r²SCAN gives ReAl (P4/nmm) (no spin) a shear elastic modulus of 161 GPa and an elastic modulus (E) of 394 GPa.
r²SCAN+U+rVV10 gives TlCoCl3 (P63/mmc) a computed E_g^dir of 2.90 eV.
DD-r²SCANH with spin-orbit coupling predicts that RbAu3S2 (P-3m1) has a computed E_g of 2.57 eV.
GGA-PBEsol predicts that Y3Al2C3N (R3m) has an atomic volume of 13.8 Å3/atom.
r²SCAN+U gives praseodymium orthoferrite (PrFeO3) a mass per unit volume of 6.72 g/cc and a formation energy with respect to competing phases of -46 meV atom⁻¹. Measurements on it find a density of 6.82 g/cm³ (single crystal, X-ray density, X-ray diffraction).
HSE predicts that SnO2 (Imm2) has an E_form of -1.47 eV atom⁻¹. In the lab, SnO2 (tetragonal, P42/mnm) shows a formation enthalpy of -577.63 kJ/mol (298 K).
r²SCAN gives LiYBi2 (P4/nmm) a shear elastic modulus of 26 GPa and an elastic modulus (E) of 66 GPa.
r²SCAN+rVV10 gives Cr4As2O9 (P321) a shear elastic modulus of 36 GPa and an elastic modulus (E) of 89 GPa.
r²SCAN+rVV10 predicts that Au2TcI6 (R-3) has an E_form of -0.09 eV atom⁻¹.
r²SCAN predicts that ZnW2O4 (Fd-3m) has a mass per unit volume of 10.48 g/cc, a formation energy with respect to competing phases of 459 meV atom⁻¹, an E_coh of 5.49 eV atom⁻¹ and a total DOS at the Fermi energy of 0.13 per eV per atom.
HSE predicts that MoO(OH) (P21) has a maximum local magnetic moment of 1.28 μ_B, a saturation magnetization of 0.00 T and an E(lowest non-FM order) − E(FM) of -215 meV per magnetic atom.
r²SCAN+rVV10 gives CmPS (Pnma) a computed E_g of 0.00 eV.
r²SCAN predicts that Sr7Mn2O11 (I4/mmm) has a maximum local magnetic moment of 2.38 μ_B, a saturation magnetization of 0.00 T and an E(lowest non-FM order) − E(FM) of -97 meV per magnetic atom.
r²SCAN+U+rVV10 gives FeVO3 (R-3) an atomic volume of 10.1 Å3/atom.
r²SCAN predicts that Co3FeSe8 (R-3) has a magnetic moment of 0.25 μ_B/atom.
GGA-PBE gives Pd3Ga (Cmcm) a magnetic moment of 0.00 μ_B/atom.
r²SCAN+rVV10 predicts that AgSrLuTe3 (Cmcm) has a mass per unit volume of 6.99 g/cc and an E_coh of 4.22 eV atom⁻¹.
HSE predicts that ordered ZrI0.5Br1.5 (Pmn21) has a computed E_g of 0.95 eV.
r²SCAN gives LiBF4 (I41/a) a mass per unit volume of 2.42 g/cc and an E_coh of 5.02 eV atom⁻¹. Experiment gives LiBF4 (orthorhombic) a density of 1.967 g/cm³.
r²SCAN+rVV10 gives monoclinic MoO2 (P21/c) an atomic volume of 10.9 Å3/atom. Experimentally, it has a volume of 10.96 Å³/atom (diffraction).
r²SCAN+rVV10 gives La6Si3Te14 (P3) an E_form of -1.24 eV atom⁻¹.
r²SCAN predicts that Y5CoB (P4/nmm) has a maximum local magnetic moment of 0.48 μ_B, a saturation magnetization of 0.00 T and a modulus of the electron spin polarization P(E_F) of 0.0 %.
r²SCAN predicts that zircon (ZrSiO4) has a computed E_g^dir of 5.46 eV.
HSE predicts that Si3N4 (Cmc21) has a computed E_g^dir of 2.39 eV. Experimentally, Si3N4 (Fd-3m) has a band gap of 4.85 eV (powder, soft X-ray emission and absorption).
r²SCAN predicts that Lu3GaO6 (Cmc21) has a mass per unit volume of 9.17 g/cc, a formation energy with respect to competing phases of 15 meV atom⁻¹ and an E_coh of 6.70 eV atom⁻¹.
r²SCAN predicts that half-Heusler MgNiBi has a computed E_g of 0.00 eV.
r²SCAN gives CsLiP2O6 (P1) an atomic volume of 15.8 Å3/atom. In experiments on CsLiP2O6 (Fdd2), the volume is 15.19 Å³/atom (296 K, diffraction).
r²SCAN+U gives CoFeSiO4 (Cmc21) a maximum local magnetic moment of 3.46 μ_B, a saturation magnetization of 0.00 T and an E(lowest non-FM order) − E(FM) of -3 meV per magnetic atom.
r²SCAN predicts that Ti3Nb2RhSn3 (P63/mcm) has a mass per unit volume of 7.94 g/cc, an E_coh of 5.06 eV atom⁻¹ and a total DOS at the Fermi energy of 0.91 per eV per atom.
GGA-PBE gives β-ThAs2 an atomic volume of 24.2 Å3/atom. In the lab, ThAs2 (P4/nmm) shows a volume of 23.86 Å³/atom (diffraction).
GGA-PBE predicts that Cs2Tl(BF4)3 (P-4m2) has a magnetic moment of 0.00 μ_B/atom.
r²SCAN predicts that ThTi2N4 (R-3m) has a magnetic moment of 0.00 μ_B/atom.